First-principles data

formula; space group; experiment; functional; volume [Å³ per atom]
In₄SbTe₃; I4/mmm; -; r²SCAN; 29.6
Ca₂Pt₂Zn; Immm; -; r2SCAN+rVV10; 20.6
TiTaSbO₆; P1̄; -; HSE06; 12.3
LaMn2Si2; I4/mmm; volume 18.03 Å³/atom (diffraction); r²SCAN; 18.5
BiMoO4; Pnna; -; r²SCAN; 13.5
MnCoAl₂; I4/mmm; -; r²SCAN; 12.5
La₄Te₂Br₃; P3̄m1; -; r2SCAN+rVV10; 32.9
Sr4LaO(BO3)3; Cm; -; r²SCAN; 14.6
Zr3AlO; Pm-3m; -; r2SCAN+rVV10; 17.4
Ca₃MoO₆; R3̄; -; r2SCAN+rVV10; 13.7
Ge4Te3S; P2/c; -; r2SCANh; 26.6
Pd₄CuSb; Cmmm; -; r²SCAN; 15.3
Zr3InC; Cmcm; -; r²SCAN; 19.2
K₂Ge₂O₅; C2/c; -; r2SCAN+rVV10; 17.2
LiTaTeO₆; R3; -; r²SCAN; 11.3
CuCd₂InS₄; I4̄2m; -; r2SCAN+rVV10; 22.9
K₂Nb₅O₉; P4/mmm; -; r²SCAN; 12.9
GdNi₂Hg; Pmma; -; r²SCAN; 17.5
Bi₁₅Zr₁₆SbO₅₆; R3̄m; -; r²SCAN; 14.3
MnNi6As; Fm-3m; -; r²SCAN; 11.2
Mn₂Ru₇; P3̄m1; -; r²SCAN; 13.6
BaPdF4; I4/mcm; -; HSE06; 17.5
Mn₃Ir; P6₃/mmc; -; r²SCAN; 14.1
Nd₄O₄Se₃; Amm2; volume 19.66 Å³/atom (293 K, diffraction); r²SCAN; 20.1
MgCdZn₂Te₄; I4̄2m; -; r2SCAN+rVV10; 31.0
HgCdSeS; R3m; -; HSE06+D3; 26.3
ZrNi₂Si₃; I4/mmm; -; r²SCAN; 13.9
ordered Mg₀.₂₅Cd₀.₇₅S; Pmn2₁; -; r²SCAN; 24.7
Y₅Al₃C₄; P4/mbm; -; r2SCAN+rVV10; 17.3
BaSrSiS₄; P2₁/c; -; r²SCAN; 25.2
Ce₅Zr₃O₁₆; C222; -; r²SCAN; 12.8
NaCeFe₄As₄; P4/mmm; -; r²SCAN; 19.0